First-principles data

| Formula | Symmetry | Case | Functional | Remark | Result | expt. |
|---|---|---|---|---|---|---|
| Pt$_2$FeMn | No. 119 | - | LDA (VWN) | - | magnetic moment 0.12 Bohr magnetons per atom | - |
| ScCuO$_2$ | No. 187 | - | PET-OMat-S+D3(BJ) (machine-learned potential) | - | average volume per atom 12.1 Å³ per atom | ScCuO2 (P63/mmc): volume 12.79 Å³/atom (300 K, diffraction) |
| CuAl | Pm-3m | - | DFT-r2SCAN | - | electronic DOS in a window of about ±0.2 eV centered on the Fermi energy 0.290 states/eV per atom; average electron speed at the Fermi level 9.106 10⁵ m/s | - |
| Hg$_2$Cd$_4$SSe$_5$ | No. 156 | (11$\bar{2}$0)-plane biaxial strain: +1.6%, cell clamped out of plane | PET-OMAD-S (machine-learned potential) | - | strain energy per atom 4.942 meV per atom; direction-averaged in-plane stress σ$_{ip}$ (positive for tension) 1.726 GPa | - |
| AlGaO$_3$ | No. 146 | +1% (0001) biaxial strain | DFT-PBEsol | - | average volume per atom 9.8 Å³ per atom | - |
| MoW$_4$N$_5$ | No. 8 | uniaxial [100] strain of +2% | PET-MAD-S 1.6 (machine-learned potential) | - | strain energy per atom 4.228 meV per atom; uniaxial normal stress (compression negative) 6.729 GPa | - |
| Au2Se3 | Fdd2 | - | DFT-PBE | without LO-TO splitting | highest Γ-point phonon frequency 215 cm^-1 | - |
| SnAuLi$_2$ | No. 216 | -1.2% (111) biaxial strain | rev-vdW-DF2 | - | average volume per atom 17.3 Å³ per atom | unstrained SnAuLi2 (F-43m): volume 16.68 Å³/atom (diffraction) |